First-principles data

monoclinic Cu₂HfP₂ (C2/m, monoclinic) by PBEsol → mean atomic volume 14.8 Å3/atom
Ti8Ge4AlSnPb2 (C2/m) by MACE-MPA-0 (machine-learned potential) → mean atomic volume 18.9 Å3/atom
rhombohedral YAg (R3̄m, rhombohedral) by PET-OMAD-S (machine-learned potential) → mean atomic volume 23.0 Å3/atom [experiment: YAg (Pm-3m): volume 23.70 Å³/atom (diffraction)]
tetragonal GaGe₂Sb (I4̄2d, tetragonal) by PET-OMat-S (machine-learned potential) → mean atomic volume 27.2 Å3/atom
tetragonal Pt₄Ag (I4/m, tetragonal) by PET-OMAD-S (machine-learned potential) → mean atomic volume 15.3 Å3/atom
rhombohedral InAu₂Sb (R3̄m, rhombohedral) by PBEsol → mean atomic volume 22.3 Å3/atom
tetragonal MgS (P4₂/mnm, tetragonal) by SOGGA → mean atomic volume 23.4 Å3/atom [experiment: MgS (Fm-3m): volume 17.61 Å³/atom (diffraction)]
monoclinic Bi₂O₂Se (C2/c, monoclinic) by r2SCAN → mean atomic volume 20.2 Å3/atom [experiment: Bi2O2Se (I4/mmm): volume 18.49 Å³/atom (diffraction)]
Ga3AlAs2Sb2 (Cm) by SevenNet-l3i5 (machine-learned potential) → mean atomic volume 26.9 Å3/atom
hexagonal Mg₃Ir₂RhIn₃ (P6̄2m, hexagonal) by PBEsol → mean atomic volume 17.5 Å3/atom
orthorhombic SiGe₂ (C222₁, orthorhombic) by Tersoff (force field) → mean atomic volume 20.5 Å3/atom
monoclinic NbWCl₈ (C2, monoclinic) by SCAN+rVV10 → mean atomic volume 23.3 Å3/atom
monoclinic HfTiSSe₃ (C2/m, monoclinic) by HSE06+D3 → mean atomic volume 23.2 Å3/atom
monoclinic Ni₇PtAl₄ (Pm, monoclinic) by r2SCAN → mean atomic volume 11.7 Å3/atom
triclinic TeSeF (P1̄, triclinic) by HSE06+D3(BJ) → mean atomic volume 21.3 Å3/atom
α-HGaO2 (Pnma) by HSE06 → mean atomic volume 8.2 Å3/atom [experiment: volume 8.22 Å³/atom (293 K, diffraction)]
monoclinic YSn (P2₁/m, monoclinic) by r2SCAN → mean atomic volume 27.5 Å3/atom
Pt5Ni (Cmmm) by r2SCAN (remark: doubtful) → mean atomic volume 14.6 Å3/atom
monoclinic BiIn₃Se₆ (P2₁/m, monoclinic) by MACE-MPA-0+D3(BJ) (machine-learned potential) → mean atomic volume 26.6 Å3/atom
orthorhombic IrFe₃Ru₅ (Imm2, orthorhombic) by PBEsol → mean atomic volume 12.6 Å3/atom
tetragonal Cs₂CuAuCl₂Br₄ (I4/mmm, tetragonal) by PET-MAD-S 1.6+D3(BJ) (machine-learned potential) → mean atomic volume 30.4 Å3/atom
orthorhombic Cu₆AsPS₄Se₄ (Amm2, orthorhombic) by SOGGA → mean atomic volume 18.6 Å3/atom
hexagonal VMoSi (P6̄2m, hexagonal) by r2SCAN → mean atomic volume 14.0 Å3/atom
tetragonal Fe₂Ni₁₀AsP (I4/mmm, tetragonal) by PBEsol → mean atomic volume 11.4 Å3/atom